## Lu2SeS2 (Immm, no. 71), temperature: 300
r2SCAN+rVV10 results
lattice thermal conductivity along the c axis at 300 K (BTE, r2SCAN): 4.83 W/(m·K)

## AlS (Pnnm, no. 58)
DFT-r2SCAN results
calculated direct band gap: 2.19 eV

## LiFe2CrRh2O8 (P43212)
r2SCAN+U results
ρ_calc: 5.73 g/cc
energy above the convex hull of competing phases: 8 meV per atom

## Zn3Al(Br3)(OH)8 (P-1, no. 2)
r2SCAN+rVV10 results
formation energy: -1.39 eV/atom

## NaCaTi2W2Co4GeAs5 (Pm, no. 6)
DFT-HSE06 results
calculated E_g: 0.00 eV

## SrInGaAs2 (P63mc)
r2SCAN with the gap of HSE06, with independent particles results
optical constant k of the film at 365 nm: 2.42
film n at 365 nm: 4.11

## GeS2 (C2/c, no. 15)
optB86b-vdW results
volume per atom: 24.7 A^3/atom
experiment: GeS2 (I-42d): volume 22.88 Å³/atom (diffraction)

## Fe2HfGe (Fm-3m, no. 225)
r2SCAN+rVV10 results
net magnetization: 0.00 μ_B/atom

## PtZn4 (Cm)
DFT-r2SCAN results
rms electron velocity at the Fermi level: 6.26 10⁵ m/s
a-axis plasma energy ħω_p: 4.08 eV
intraband plasma frequency for b-axis polarisation: 4.65 eV
c-axis plasma frequency: 4.21 eV

## antifluorite Rh2P
DFT-r2SCAN results
volume per atom: 13.9 A^3/atom
experiment: volume 13.90 Å³/atom (diffraction)

## half-Heusler ThNiSn, temperature: 300
DFT-r2SCAN results
lattice thermal conductivity along the most conductive direction at 300 K (BTE, r2SCAN): 6.58 W/(m·K)
κ_L (avg., isotopically pure, 300 K, r2SCAN-BTE): 6.68 W/(m·K)
four-phonon scattering rate of heat-carrying phonons normalized to their total rate at 300 K (Boltzmann equation, r2SCAN functional): 7.0 %
thermal-conductivity-weighted median phonon mean free path at 300 K from r2SCAN BTE calculations: 28.9 nm
κ_L along a at 300 K (BTE, r2SCAN): 6.58 W/(m·K)
κ_L along b at 300 K (r2SCAN, phonon BTE): 6.58 W/(m·K)

## (121) NaBaBr3 surface (Pnma, no. 62)
DFT-r2SCAN results
E_vac − E_VBM: 6.60 eV

## Bi3Fe2GaO9 (Cc, no. 9)
r2SCAN+U results
formation energy: -1.60 eV/atom

## Be2NOF5 (P2_12_12_1, no. 19)
DFT-HSE06 results
calculated E_g: 5.62 eV

## Ni2RuAl3 (P4/mmm, no. 123)
DFT-r2SCAN results
ρ_calc: 6.74 g/cc
cohesive energy of the solid: 5.10 eV/atom
electronic DOS g(E_F): 0.329 per eV per atom

## (130) Hf3NiO surface (Cmcm, no. 63), NSP calculation
DFT-r2SCAN results
specific surface energy: 1.83 J/m2